First-principles data

* beta-lead dioxide (P4_2/mnm): r²SCAN+D3 lattice parameter a 4.966 Å, lattice parameter c 3.402 Å [lab value: a = 4.95 Å]
* YCo3B2 (P6/mmm): optB86b-vdW net magnetization 0.0 μB per atom
* ilmenite-type cobalt titanate: B3LYP lattice parameter a 5.096 Å, lattice parameter c 14.060 Å [lab value: a = 5.066, c = 13.918 Å (ilmenite type, 298 K, X-ray diffraction)]
* Fe7C3 (Pnma): DFT (LDA) lattice parameter a 4.393 Å, b-axis lattice constant 6.653 Å, lattice parameter c 11.385 Å [lab value: a = 4.537, b = 6.892, c = 11.913 Å (diffraction, on the paper's own axes)]
* TiBr4 (Pa-3): DFT-r2SCAN binding energy per atom relative to free atoms 3.38 eV per atom [lab value: cohesive energy 3.13 eV per atom (heats of formation)]
* hexagonal cesium manganese bromide (CsMnBr3) (P6_3/mmc): revTPSS formation enthalpy -1.3 eV per atom
* tetragonal Na5Al3F14 (P4/mnc): BEEF-vdW formation enthalpy -3.4 eV per atom [lab value: formation enthalpy -3.57 eV/atom (298 K, thermochemical tables)]
* rhombohedral sodium metaborate (NaBO2) (R-3c): r²SCAN+rVV10 formation enthalpy -2.5 eV per atom [lab value: formation enthalpy -977 kJ/mol, or -2.531 eV/atom (298 K)]
* Bi2O2Se (I4/mmm): DFT-PBEsol lattice parameter a 3.873 Å, lattice parameter c 12.150 Å [lab value: a = 3.88, c = 12.16 Å (tetragonal layered)]
* Ba3Er2P4S16 (Pbcn): MS2 lattice parameter a 19.228 Å, b-axis lattice constant 10.327 Å, lattice parameter c 12.652 Å [lab value: a = 19.078, b = 10.241, c = 12.568 Å (293 K, diffraction, on the paper's own axes)]
* cubic Ti4Ni2O (Fd-3m): BEEF-vdW K0 167 GPa
* Ru2TiGe (Fm-3m): revPBE+D3 lattice parameter a 5.987 Å [lab value: a = 6.034 Å (polycrystal, 300 K, powder X-ray diffraction)]